Computed values

According to r²SCAN, orthorhombic Mo<sub>3</sub>Ge<sub>2</sub>Si<sub>4</sub> in #21 has a volume of 13.9 Å³/atom.

At the optB86b-vdW level, HfGaAl in Imma shows a volume of 16.8 Å³/atom.

At the r²SCAN level, zinc-blende BeSe in F-43m shows a volume of 17.2 Å³/atom.

At the GGA-PBEsol level, SrSnBr6 in Fm-3m shows a volume of 44.0 Å³/atom.

At the LDA level, Ca3Ag in P-6m2 shows a volume of 32.5 Å³/atom.

At the GGA-PBEsol level, Hg2ZnSe2Te in I-4m2 shows a volume of 28.2 Å³/atom.

According to PET-OMAD-S (machine-learned potential), Ti3Zn in Pm-3n has a volume of 15.4 Å³/atom.

At the CHGNet 0.3.0 (machine-learned potential) level, Hf3BN2 in Immm (-1.5% biaxial strain in the (001) plane) shows a volume of 12.3 Å³/atom.

At the optB86b-vdW level, tetragonal Ba-Ag-In-Sn compound BaAg<sub>2</sub>InSn in #119 shows a volume of 26.6 Å³/atom.

At the PET-OMat-S (machine-learned potential) level, Rb2LiGaF6 in Fm-3m shows a volume of 14.4 Å³/atom. When Rb2LiGaF6 (R-3m) is measured, the volume is 14.17 Å³/atom (diffraction).

According to LDA, hexagonal Al<sub>3</sub>As<sub>2</sub>Sb in #186 has a volume of 24.7 Å³/atom.

According to GGA-PBEsol, hexagonal yttrium oxide sulfide in #164 has a volume of 16.0 Å³/atom.

According to MACE-MPA-0 (machine-learned potential), tetragonal TiPd<sub>5</sub>Si<sub>4</sub> (titanium palladium silicide) in #123 has a volume of 14.3 Å³/atom.

According to GFN1-xTB (tight binding), tellurobismuthite (bismuth(III) telluride) has a volume of 30.2 Å³/atom. In the lab, Bi2Te3 (R-3m) shows a volume of 33.87 Å³/atom (diffraction).

According to GFN1-xTB (tight binding), GaAl2BP4 in R3m (+1.2% biaxial strain in the (0001) plane) has a volume of 19.7 Å³/atom.

At the HSE12 level, tetragonal Mg<sub>2</sub>LiNTe in #123 shows a volume of 15.7 Å³/atom.

At the GFN1-xTB (tight binding) level, hexagonal Mo-Ru compound MoRu<sub>7</sub> in #187 shows a volume of 14.7 Å³/atom.

According to r²SCAN-L, Al6 Ir1 Ni1 Rh4 in I4/mmm has a volume of 13.2 Å³/atom.

At the PET-OMAD-S (machine-learned potential) level, orthorhombic Ta<sub>3</sub>InC (tantalum indium carbide) in #63 shows a volume of 15.7 Å³/atom.

According to PET-MAD-S 1.6+D3(BJ) (machine-learned potential), CdZnGeSe4 in I-4 (+2.4% uniaxial strain along [100]) has a volume of 25.2 Å³/atom.

At the optB88-vdW level, orthorhombic Li<sub>2</sub>Na<sub>4</sub>PSb in #38 shows a volume of 24.1 Å³/atom.

According to r²SCAN+D3(BJ)-ATM, monoclinic VSi<sub>3</sub>C<sub>4</sub> in #8 has a volume of 10.7 Å³/atom.

According to OFR2, Ga2AlBAs4 in P3m1 has a volume of 20.4 Å³/atom.

At the vdW-DF2 level, monoclinic Sb<sub>2</sub>SSe<sub>2</sub> in #12 shows a volume of 29.7 Å³/atom.